With hybrid DFT (HSE06), we obtain for Y4Si5Ge3 (space group C2) (lattice fixed to that of Y4Sn3Si5) a DOS near E_F (about ±0.4 eV) of 0.352 states/eV per atom. With DFT (r2SCAN), we obtain for Sr3RuFe2O9 (space group P-3m1) a DOS near E_F (about ±0.4 eV) of 0.187 states/eV per atom, a degree of spin polarisation around E_F of 9.66 % and a largest local spin magnetic moment μ_spin of 3.589 μB. With TM, we obtain for MnGe2 (space group P4/mmm) (collinear AFM, moments changing sign from one (110) plane to the next) a DOS near E_F (about ±0.4 eV) of 0.799 states/eV per atom and a largest local spin magnetic moment μ_spin of 0.722 μB. With TM, we obtain for Sr3Sc2ZrO9 (space group P-3m1) (lattice fixed to that of Ba3Sc2ZrO9) a DOS near E_F (about ±0.4 eV) of 0.739 states/eV per atom. With DFT-PBEsol, we obtain for Ca5Ir3S12 (space group P-62m) a DOS near E_F (about ±0.4 eV) of 0.599 states/eV per atom. Calculations on CoRh3Cu4Al8 (space group Imm2) ((001) plane strained biaxially by +0.75%) with DFT (r2SCAN) yield a DOS near E_F (about ±0.4 eV) of 0.126 states/eV per atom, a total energy per atom referenced to zero strain of 1.669 meV atom⁻¹ and a mean in-plane stress (negative in compression) of 2.778 GPa. With OFR2, we obtain for TiPdGe (space group Pnma) (at 5 gigapascals) a DOS near E_F (about ±0.4 eV) of 0.417 states/eV per atom. Calculations on CZTS (Cu2ZnSnS4) (space group Ama2) (+2.4% [100] uniaxial strain) with PBEsol+D3(BJ) yield a DOS near E_F (about ±0.4 eV) of 0.281 states/eV per atom, a total energy per atom referenced to zero strain of 2.001 meV atom⁻¹ and an applied uniaxial stress (σ > 0 for tension) of 1.415 GPa. Calculations on Hf4Ni4BiSb3 (space group Pmm2) with r²SCAN+D3(BJ) yield a DOS near E_F (about ±0.4 eV) of 0.554 states/eV per atom and a ΔE vs. Fmm2 order of -0.711 meV atom⁻¹. With r²SCAN+D3(BJ)-ATM, we obtain for Ti3B2O (space group Immm) a DOS near E_F (about ±0.4 eV) of 0.222 states/eV per atom and a ΔE vs. C2/m order of -24.12 meV atom⁻¹. With DFT-PBEsol, we obtain for NiPdIn2 (space group Pmm2) ((001) plane strained biaxially by +1%) a DOS near E_F (about ±0.4 eV) of 0.425 states/eV per atom, a total energy per atom referenced to zero strain of 1.907 meV atom⁻¹ and a mean in-plane stress (negative in compression) of 1.813 GPa. With GFN1-xTB (tight binding), we obtain for ZrMo2SnS8 (space group P2/m) (at 4 gigapascals) a DOS near E_F (about ±0.4 eV) of 0.426 states/eV per atom. Calculations on Sc9Al3N2 (space group P-3m1) (at 4 gigapascals) with TM (remark: doubtful: the average over energy may be far from the value at the Fermi level itself, and can even change the other way) yield a DOS near E_F (about ±0.4 eV) of 0.757 states/eV per atom. Calculations on Cd3HfRh8 (space group P3m1) (on the lattice of Mg3HfRh8) with DFT-PBEsol yield a DOS near E_F (about ±0.4 eV) of 0.752 states/eV per atom. Calculations on Pt6AlIn (space group P4/mmm) (P4/mmm order with 33% unlike pairs) with hybrid DFT (HSE06) yield a DOS near E_F (about ±0.4 eV) of 0.508 states/eV per atom. Calculations on RhCuF6 (space group C2/m) (100% unlike-species pairs, C2/m ordering) with rVV10 yield a DOS near E_F (about ±0.4 eV) of 0.590 states/eV per atom, a degree of spin polarisation around E_F of -78.52 % and a largest local spin magnetic moment μ_spin of 0.764 μB. With DFT (r2SCAN), we obtain for VSiC2 (space group P3m1) (-0.5% uniaxial strain along [11-20]) a DOS near E_F (about ±0.4 eV) of 0.351 states/eV per atom, a total energy per atom referenced to zero strain of 0.283 meV atom⁻¹ and an applied uniaxial stress (σ > 0 for tension) of -1.723 GPa. As measured, FeWO4 (P2/c) has an ordered moment of 4.75 μB (for Fe, at 30 K, by neutron diffraction, on a powder). With optB88-vdW, we obtain for ferberite (iron tungstate) (space group P2/c) ((001) plane strained biaxially by +1.5%) a DOS near E_F (about ±0.4 eV) of 0.499 states/eV per atom, a degree of spin polarisation around E_F of -99.78 %, a largest local spin magnetic moment μ_spin of 3.572 μB, a total energy per atom referenced to zero strain of 3.907 meV atom⁻¹ and a mean in-plane stress (negative in compression) of 3.688 GPa. Calculations on germanium diphosphide (GeP2) (space group Pa-3) with rSCAN yield a DOS near E_F (about ±0.4 eV) of 0.224 states/eV per atom. With HISS, we obtain for MoCoPt2 (space group Pmm2) (uudd state) a DOS near E_F (about ±0.4 eV) of 0.372 states/eV per atom and a largest local spin magnetic moment μ_spin of 2.460 μB. With DFT (r2SCAN), we obtain for BeTl2GeTe4 (space group I-42m) (33% unlike-species pairs, I-42m ordering) a DOS near E_F (about ±0.4 eV) of 0.269 states/eV per atom and an energy per atom referenced to the I-42m-ordered phase with 100% unlike pairs of 47.40 meV atom⁻¹. Calculations on UCu2Si2 (space group I4/mmm) with hybrid DFT (HSE06) (remark: doubtful: the average over energy may be far from the value at the Fermi level itself, and can even change the other way) yield a DOS near E_F (about ±0.4 eV) of 0.331 states/eV per atom. Calculations on P2Ir2O7 (space group Fd-3m) with WC yield a DOS near E_F (about ±0.4 eV) of 0.335 states/eV per atom. Calculations on Ru6CuRhAl16 (space group C2/m) (+1% biaxial strain in the (001) plane) with DFT-PBEsol yield a DOS near E_F (about ±0.4 eV) of 0.270 states/eV per atom, a total energy per atom referenced to zero strain of 2.001 meV atom⁻¹ and a mean in-plane stress (negative in compression) of 2.410 GPa.